Simulation summary

Calculations on HgZnSn2O6 [R3] (+2.4% biaxial strain in the (0001) plane) with TASK yield an electron effective mass of 0.20 m_e.
Calculations on SnSSe [#8] (42% unlike-species pairs, Cm ordering) with SevenNet-l3i5+D3(BJ) (machine-learned potential) yield an energy relative to the Cm order with 50% unlike pairs of -0.083 meV/atom.
Calculations on ordered Sc0.5Al0.5N [#156] with HSEsol yield a computed smallest direct gap of 4.544 eV.
With PBEsol, we obtain for Pb4SSe3 [P-6m2] an electron effective mass of 0.24 m_e.
Calculations on Cs2Pb2Cl3Br3 [#115] with PBEsol yield a density of 4.472 g/cm³, a mean distance to the nearest neighbour of 3.089 Å, a lattice constant a of 5.754 Å and a lattice constant c of 11.51 Å.
With WC, we obtain for Sr2HfZrO6 [#38] a computed band gap of 3.44 eV.
Calculations on a sheet of Sn2TeSSe2 with r2SCAN (remark: doubtful) yield a work function of 5.30 eV.
With PET-OMat-S (machine-learned potential), we obtain for B2 TiRh [#221] a formation energy of -0.72 eV/atom. Experiment gives TiRh (phase not stated) a formation enthalpy of -143 kJ/mol, or -0.741 eV/atom (calorimetry at 1400 K, high-temperature mixing calorimetry).
With PBE, we obtain for BaCaTiO4 [I4mm] (+1.6% biaxial strain in the (100) plane) a computed smallest direct gap of 2.105 eV.
With PBE, we obtain for zinc-blende gallium mononitride a Poisson's ratio (Hill average) of 0.253, a Vickers hardness (empirical estimate) of 15.41 GPa, a longitudinal speed of sound in a polycrystal of 7.225 km/s, a transverse speed of sound in a polycrystal of 4.157 km/s and an elastic Debye temperature of 604.2 K. Experimentally, it has a Knoop hardness of 1830 kgf/mm² (zincblende). Experimentally, GaN (P63mc) has a transverse speed of sound of 4.44 km/s (from the single-crystal elastic constants) and a Debye temperature of 592 K (calorimetric, T→0 limit from published cryogenic heat capacities). Experimentally, GaN (wurtzite, P63mc) has a Poisson's ratio of 0.23 and a longitudinal speed of sound of 8 km/s.
With SevenNet-0 (machine-learned potential), we obtain for NbSTe [#216] (remark: without LO-TO splitting) a highest zone-center phonon of 335 cm-1.
With r2SCAN, we obtain for ordered Zr0.5Ti0.5Si [#26] ([001] axis strained uniaxially by +2%) a lattice constant a of 3.691 Å, a lattice constant b of 5.151 Å, a lattice constant c of 6.931 Å, a density of 4.921 g/cm³, a mean distance to the nearest neighbour of 2.540 Å and a shortest distance from Ti to its first shell of neighbours of 2.673 Å.